DFT results

LiSbAs₂ [I-42d]; HSE06 hybrid DFT; volume 26.3 Å³ per atom
WMoSi₂ (tungsten molybdenum silicide) [P4mm]; DFT (PBEsol); volume 13.8 Å³ per atom
Nd2Ni2GeSi [P-6m2]; r2SCAN meta-GGA; volume 19.8 Å³ per atom
MgZn₃O₄ (magnesium zinc oxide) [Cmmm], uniaxial strain ε = -3.6% along [100]; r2SCAN meta-GGA; volume 9.5 Å³ per atom
VCu₂TeS₃ [Cm], +1.5% isotropic strain within the (001) plane; vdW-DF-cx; volume 21.9 Å³ per atom
MgPb₂SSe₂ [Imm2], uniaxial strain ε = -0.75% along [100]; DFT (PBEsol); volume 24.8 Å³ per atom
Al₂Ag₂SeS₃ [C2]; HISS; volume 22.0 Å³ per atom
intermetallic Au₄AgSn₃ [Pmm2]; r2SCAN+SOC; volume 22.0 Å³ per atom
Ba4SeS2Te [Pmmm], +1% uniaxial strain along [001]; DFT (PBEsol); volume 35.4 Å³ per atom
MgPd₅Se (magnesium palladium selenide) [P4/mmm]; DFT (PBEsol); volume 15.6 Å³ per atom
Ag₃RbS₂ (silver rubidium sulfide) [P-4m2], 0.5 GPa; LAK; volume 25.0 Å³ per atom; vs expt.: Ag3RbS2 (C2/m) at ambient pressure: volume = 23.08 Å³/atom (diffraction)
calcium metavanadate [C2/m], uniaxial strain ε = -1% along [001]; vdW-DF2; volume 15.0 Å³ per atom
IrCoRu₂Mo₂Si₆ [Fmm2]; HISS; volume 14.8 Å³ per atom
Ba2NiSbO6 [Fm-3m]; HSE12; volume 12.7 Å³ per atom
La2AsSe [Pmmn]; PET-OMAD-S (machine-learned potential); volume 28.2 Å³ per atom
intermetallic HfPdIn [P6₃/mmc]; DFT (PBEsol); volume 18.3 Å³ per atom